Computed values

Crystal, Space group, Case, Method, Remark, Result, experiment
lead niobate (PbNb2O6), "C2/m, #12", -, LDA+U, -, electron effective mass 0.87 m_e, -
Mg3Zn3S5Se, P3m1, -, r²SCAN+D3(BJ), -, hole mass (harmonic mean over directions) 0.468 m_e, -
FeGa2Si, "P63/mmc, #194", -, HSE06, -, calculated band gap 0.00 eV, -
WIr, P4/mmm, -, PBEsol, -, volume 14.7 Å³/atom, WIr (Pmma): volume 14.78 Å³/atom (diffraction)
half-Heusler VCoGe, -, -, PET-OMAD-S (machine-learned potential), without LO-TO splitting, highest zone-center phonon 302 cm-1, -
ordered Nb2Mo0.5W0.5CN2, "Cm, #8", -, WC, doubtful: it includes the strain energy of another functional's geometry, formation energy -0.80 eV/atom, -
Ba2CdH6, "P-3m1, #164", -, PBEsol, -, formation energy -0.38 eV/atom, -
Re4S3Se5, P3m1, -, LDA, -, density of states within about 0.4 eV of the Fermi level 0.672 states/eV per atom, -
K4ZnSb2, "R-3m, #166", -, PBEsol, -, electron effective mass 0.23 m_e, -
ScHfPtZn, P4mm, -, PET-OMAD-S (machine-learned potential), -, lowest optical phonon at the zone centre (negative if imaginary) 89.59 cm⁻¹, -
ordered Rb0.5Na0.5Ag2AuS2, "C2/m, #12", -, r2SCAN, -, electron effective mass 0.36 m_e, -
Mg2Cd2SSe3, P3m1, -, PET-MAD-S 1.6+D3(BJ) (machine-learned potential), -, formation energy -1.14 eV/atom, -
Gd5ScTeO12, P1, -, HISS, -, calculated band gap 5.73 eV, -
Zr4Ag3In, P4/mmm, -, BEEF-vdW, -, volume 20.8 Å³/atom, -
ZrSi2Ge3, P3m1, -, MS-B86bl, doubtful: the cell isn't fully relaxed, formation energy 0.22 eV/atom, -
ordered ZnS0.25Se0.5Te0.25, "I-42m, #121", [001] axis strained uniaxially by -1%, HSE06, -, volume 23.6 Å³/atom, -